First-principles data

Task: estimate the rSCAN result for YLiSTe (space group P3m1).
Answer: mean atomic volume 26.6 Å³/atom

Q: What does TM give for In$_2$Cu (space group Fm$\bar{3}$m)?
A: The mean atomic volume is 20.1 Å³/atom.

Task: estimate the optB88-vdW result for TeSe$_2$ (space group C2) (remark: doubtful: it relaxed to a cell whose proportions differ from the given one's by over 8%).
Answer: lowest zone-center optical phonon frequency (negative if imaginary) 99.03 cm^-1

Q: What does MACE-MPA-0 (machine-learned potential) give for V$_2$TaN$_3$ (space group P6$_3$mc) (remark: doubtful: it relaxed to a cell whose proportions differ from the given one's by over 8%; without LO-TO splitting)?
A: The ω$_{max}$(Γ) is 465 cm^-1.

Task: estimate the r²SCAN result for ordered BaMgSi$_{0.5}$Ge$_{0.5}$ (space group Pmc2$_1$).
Answer: lowest zone-center optical phonon frequency (negative if imaginary) 58.53 cm^-1

Q: What does r²SCAN give for Ni$_5$Mo (space group P$\bar{6}$2m)?
A: The lattice parameter along the a axis is 4.363 Å, the c-axis lattice parameter is 4.068 Å, the mass per unit volume is 9.644 g/cm³ and the average nearest-neighbor distance ⟨d$_{NN}$⟩ is 2.489 Å.

Q: What does HSE give for BaSrSnS4 (space group Ama2)?
A: The maximum zone-centre phonon frequency ω$_{max}$ of the modelled cell is 363.3 cm^-1 and the ΔE$_{mix}$ vs. Ama2 Sr$_2$SnS$_4$ and Ama2 Ba$_2$SnS$_4$ is -3.657 meV/atom.

Task: estimate the HSEsol result for VTiSi (space group P4/nmm) (+1% [100] uniaxial strain).
Answer: theoretical E$_g$ 0.00 eV

Task: estimate the N12 result for CoEuGe$_3$ (space group I4mm).
Answer: net magnetization 1.34 μ_B/atom

Q: What does HSE give for Ga$_2$Ca$_3$Sb$_4$ (space group C2/c)?
A: The theoretical direct band gap is 0.403 eV and the hole effective mass (harmonic mean over directions) is 0.199 m_e.

Task: estimate the r²SCAN result for Cr$_2$Ti (space group Fd$\bar{3}$m) ((001) in-plane biaxial strain of -3%).
Answer: mean atomic volume 12.9 Å³/atom
In experiments on unstrained Cr2Ti (P63/mmc), the volume is 14.05 Å³/atom (diffraction).

Q: What does AM05+SOC give for MnTiBaSb$_2$O (space group Pmmm)?
A: The N(E) within ~0.2 eV of E$_F$ is 0.512 states/eV per atom, the largest local spin magnetic moment μ$_{spin}$ is 3.413 μB and the largest magnitude of the atomic orbital moment μ$_L$ is 0.050 μB.

Q: What does HISS give for Sc$_2$PBi (space group P6$_3$/mmc) (remark: without LO-TO splitting)?
A: The ω$_{max}$(Γ) is 301 cm^-1.

Q: What does r²SCAN give for Mg3CdTe4 (space group P-43m) (at 2 GPa)?
A: The mean atomic volume is 32.5 Å³/atom.

Task: estimate the WC result for Ag$_2$LaMg (space group R$\bar{3}$m).
Answer: theoretical E$_g$ 0.00 eV

Task: estimate the r²SCAN result for Pb$_2$CsF$_5$ (space group I4/mmm) (+1.6% [100] uniaxial strain).
Answer: strain energy 1.131 meV/atom and longitudinal stress in uniaxial tension (+) or compression (−) 1.177 GPa